DFT results

HfGa (P-6m2, hexagonal) was studied in LAK, where its volume equals 20.1 Å3/atom. As measured, HfGa (Pbcm) has a volume of 18.35 Å³/atom (diffraction).